{"compound": "Ga4Ru5Mn", "space_group": "P4/mmm, no. 123", "method": "DFT (PBEsol)", "remark": "without LO-TO splitting", "top zone-centre optical mode [1/cm]": 288}
{"compound": "Zr3Sb4", "space_group": "I4/mmm, no. 139", "method": "HSE06 hybrid DFT", "density of electronic states g(E) within roughly 0.2 eV on either side of the Fermi level [states/eV per atom]": 0.369}
{"compound": "NiMg3O4", "space_group": "Cmmm, no. 65", "method": "DFT (PBEsol)", "net magnetic moment μ [μB per atom]": 0.00}
{"compound": "NbWMoSe6", "space_group": "P3m1", "system": "on the lattice of NbWMoS6", "method": "HSE06 hybrid DFT", "theoretical band gap E_g [eV]": 0.00}
{"compound": "C3Si", "space_group": "Pmma, no. 51", "method": "r2SCAN meta-GGA", "mean atomic volume [Å^3/atom]": 8.0}
{"compound": "Fe2Ba2CuN3", "space_group": "C2/c, no. 15", "method": "HSE06 hybrid DFT", "theoretical E_g (direct) [eV]": 1.861, "largest local magnetic moment (spin contribution) [μ_B]": 3.226}
{"compound": "orthorhombic HgO", "system": "-2.4% biaxial strain in the (010) plane, other dimensions held", "method": "HSE06+D3", "theoretical E_g (direct) [eV]": 3.101, "strain energy [meV per atom]": 8.036, "average in-plane stress (tensile positive) [GPa]": -3.175}
{"compound": "Fe2CaSi2", "space_group": "I4/mmm, no. 139", "method": "r2SCAN meta-GGA", "net magnetic moment μ [μB per atom]": 0.81}
{"compound": "Pd2BaS4", "space_group": "P2_1/m, no. 11", "system": "-1.6% biaxial strain in the (001) plane", "method": "r2SCAN meta-GGA", "a-axis lattice constant [Å]": 6.642, "cell length b [Å]": 6.708, "cell length c [Å]": 7.410, "density ρ [g/cm3]": 5.130, "average nearest-neighbor distance [Å]": 2.379, "shortest center-to-vertex distance in the Pd coordination polyhedron [Å]": 2.323}
{"compound": "TiFe6Ge4Si2", "space_group": "P6/mmm", "system": "+1.5% uniaxial strain along [1-100]", "method": "DFT (PBEsol)", "remark": "doubtful", "density of electronic states g(E) within roughly 0.4 eV on either side of the Fermi level [states/eV per atom]": 0.952, "largest local magnetic moment (spin contribution) [μ_B]": 1.421, "strain energy [meV per atom]": 2.390, "longitudinal stress in uniaxial tension (+) or compression (−) [GPa]": 3.849}
{"compound": "ordered MgTe0.2Se0.8", "space_group": "Immm, no. 71", "method": "DFT (PBEsol)", "theoretical band gap E_g [eV]": 0.87}
{"compound": "A15 Mo3Si", "system": "+3% biaxial strain in the (001) plane", "method": "PET-OMAD-S (machine-learned potential)", "mean atomic volume [Å^3/atom]": 15.0, "experimental value": "unstrained Mo3Si (Pm-3n): volume = 14.61 Å³/atom (diffraction)"}